{"formula": "alpha-calcium", "experiment": "volume = 43.93 Å³/atom (298 K, diffraction)", "xc": "SCAN", "V/N [Å^3/atom]": 42.6}
{"formula": "Nb2Cr2CN", "sg": "P4mm, no. 99", "xc": "DFT-PBEsol", "V/N [Å^3/atom]": 11.1}